formula & space group & case & functional & remark & result & expt. \\
\hline
Li8HfO6 & R-3 & +2.4% biaxial strain in the (11-20) plane & PET-OMAD-S+D3(BJ) (machine-learned potential) & - & atomic volume 8.7 Å^3/atom & - \\
Zr2S3Se & P3m1 & - & PET-OMAD-S+D3(BJ) (machine-learned potential) & - & formation enthalpy -1.60 eV per atom & - \\
TaNb2N3 & P-3m1 & at 2.5 GPa & r²SCAN & - & atomic volume 10.6 Å^3/atom & - \\
CaLi2 & I4/mmm & - & PBEsol & - & formation enthalpy 0.01 eV per atom & CaLi2 (P63/mmc): formation enthalpy = -8.1 kJ/mol, or -0.028 eV per atom (by solution calorimetry) \\
AlInGa2Sb4 & P222 & - & r²SCAN & doubtful & density of states within about 0.2 eV of the Fermi energy 0.376 states/eV per atom & - \\
NiCu & P-6m2 & on the lattice of NiPt & r²SCAN & doubtful & density of states within about 0.2 eV of the Fermi energy 0.989 states/eV per atom; DOS spin polarization near E_F -61.77 % & - \\
Al2CS & R3m & - & PBE & - & atomic volume 15.7 Å^3/atom & - \\
ZrTiSi2 & Pmn2_1 & - & PET-OMat-S (machine-learned potential) & - & atomic volume 16.4 Å^3/atom & - \\
InAu3O2 & Pmma & +0.75% uniaxial strain along [001] & r²SCAN & - & length of lattice vector a 7.599 Å; b lattice parameter 6.112 Å; c lattice constant 4.996 Å; ρ_calc 10.56 g/cm^3; average distance from each atom to its closest neighbor 2.095 Å; d_min(In–first shell) 2.384 Å & - \\
Mn2STe & R-3m & -1.2% uniaxial strain along [0001] & PET-OMat-S (machine-learned potential) & - & atomic volume 19.0 Å^3/atom & - \\
KBaZrNbO6 & F-43m & +1.6% biaxial strain in the (001) plane & LDA & doubtful: the result may have an error that comes from the set-up or the analysis & electron band mass 0.47 m0 & - \\
SnMgSiGeN4 & Cm & -1% biaxial strain in the (001) plane & r²SCAN & doubtful & harmonic mean of the directional hole effective masses 0.645 m0 & - \\